Compound & Space group & experiment & Method & Unit cell dimension a [angstrom] & b-axis length [angstrom] & c-axis length [angstrom] \\
\hline
cesium chromium oxide Cs$_2$CrO$_4$ & Pnma & a = 8.363, b = 6.226, c = 11.135 Å (diffraction, on the paper's own axes) & vdW-DF2 & 8.567 & 6.454 & 11.450 \\